{"formula": "Ga1 Li1 Se2", "sg": "P3m1", "xc": "MS-PBEl", "formation energy [eV per atom]": -0.82}
{"formula": "Ir1 Sc1 Sn1", "sg": "F4̄3m", "xc": "MACE-MPA-0 (machine-learned potential)", "formation energy [eV per atom]": -0.70}
{"formula": "NbTa2C2", "sg": "R-3m", "xc": "MACE-MPA-0 (machine-learned potential)", "formation energy [eV per atom]": -0.65}
{"formula": "Al2 As1 Ga1 N2", "sg": "P3m1", "xc": "DFT (LDA)", "remark": "doubtful: it includes the strain energy of another functional's geometry", "formation energy [eV per atom]": -0.84}
{"formula": "K2NaI2Br", "sg": "Immm", "xc": "DFT-PBEsol", "formation energy [eV per atom]": -1.62}
{"formula": "As3 N1 Sc4", "sg": "Pm3̄m", "xc": "DFT-PBEsol", "formation energy [eV per atom]": -1.23}
{"formula": "α-ZrSi", "sg": "Pnma", "xc": "DFT-HSE06", "remark": "doubtful: it includes the strain energy of another functional's geometry", "formation energy [eV per atom]": -1.03, "measured": "formation enthalpy = -37 kcal/mol (FeB type, 298 K)"}
{"formula": "Mo1 Ta1 W6", "sg": "P4/mmm", "xc": "DFT-PBEsol", "formation energy [eV per atom]": -0.06}
{"formula": "Cd4 S1 Se2 Te1", "sg": "R3m", "xc": "DFT-r2SCAN", "formation energy [eV per atom]": -0.70}
{"formula": "Ga1 I5 Na4", "sg": "I4/m", "xc": "DFT-PBEsol", "formation energy [eV per atom]": -1.22}
{"formula": "Au1 Hf2 Mo1", "sg": "P4/mmm", "xc": "r2SCAN+SOC", "formation energy [eV per atom]": -0.41}
{"formula": "Co1 Ni1 Sb4 W2", "sg": "P3̄m1", "xc": "DFT-r2SCAN", "formation energy [eV per atom]": 0.28}
{"formula": "V3Si", "sg": "Pm-3m", "xc": "AM05", "formation energy [eV per atom]": -0.36, "measured": "V3Si (Pm-3n): formation enthalpy = -185.6 kJ/mol (powder, calorimetry)"}
{"formula": "C1 Mo2 Si2 Y1", "sg": "P4/mmm", "xc": "DFT-PBEsol", "formation energy [eV per atom]": -0.51}
{"formula": "Ag1 Hf1 S4 Sc1", "sg": "Imma", "xc": "r2SCAN+rVV10", "formation energy [eV per atom]": -1.69}
{"formula": "In2S2Se", "sg": "I41md", "xc": "PET-MAD-S 1.6 (machine-learned potential)", "formation energy [eV per atom]": -0.72}
{"formula": "C2 Si1 Ti1", "sg": "Pmc2₁", "xc": "MS2", "remark": "doubtful: it includes the strain energy of another functional's geometry", "formation energy [eV per atom]": -0.10}
{"formula": "Ca2YAgSe4", "sg": "P2/m", "xc": "DFT (LDA)", "formation energy [eV per atom]": -1.61}
{"formula": "Ag2 Ca3 Cu1", "sg": "Cmmm", "xc": "PET-MAD-S 1.6 (machine-learned potential)", "formation energy [eV per atom]": -0.19}
{"formula": "Br6 Fr2 K1 Y1", "sg": "Fm3̄m", "xc": "PET-MAD-S 1.6 (machine-learned potential)", "formation energy [eV per atom]": -2.21}
{"formula": "CaZn3Te4", "sg": "P-4m2", "xc": "DFT-r2SCAN", "formation energy [eV per atom]": -0.79}
{"formula": "ordered Sr₀.₂₅Ca₀.₇₅S", "sg": "P4/mmm", "xc": "PET-OMAD-S (machine-learned potential)", "formation energy [eV per atom]": -2.20}
{"formula": "Cu4 S3 Te1 Ti1", "sg": "Cm", "xc": "DFT-r2SCAN", "formation energy [eV per atom]": -0.63}
{"formula": "Al3 As3 Ga1 Sb1", "sg": "Cm", "xc": "DFT-HSE06", "formation energy [eV per atom]": -0.49}
{"formula": "Rh1 V1", "sg": "P2/m", "xc": "DFT-HSE06", "formation energy [eV per atom]": -0.53}
{"formula": "Ga2 Mg1 Pt2 Sc1", "sg": "P3̄m1", "xc": "DFT-HSE06", "remark": "doubtful: it includes the strain energy of another functional's geometry", "formation energy [eV per atom]": -0.99}
{"formula": "ordered Ge₀.₅Sn₂.₅C", "sg": "R3m", "xc": "optPBE-vdW", "formation energy [eV per atom]": 0.52}
{"formula": "Al1 As2 Ga2 Sb5", "sg": "R3m", "xc": "PET-OMAD-S (machine-learned potential)", "formation energy [eV per atom]": 0.11}
{"formula": "Ag2 K1 O4 P1", "sg": "I4̄2m", "xc": "DFT-HSE06", "formation energy [eV per atom]": -1.55}
{"formula": "Ba1 Bi2 O4", "sg": "R3̄m", "xc": "r2SCAN+rVV10", "formation energy [eV per atom]": -1.55}
{"formula": "Au1 Ca1 Ga6", "sg": "P4/mmm", "xc": "MACE-MPA-0 (machine-learned potential)", "formation energy [eV per atom]": -0.33}
{"formula": "NaCaAsO4", "sg": "I-4", "xc": "SevenNet-0 (machine-learned potential)", "formation energy [eV per atom]": -2.06}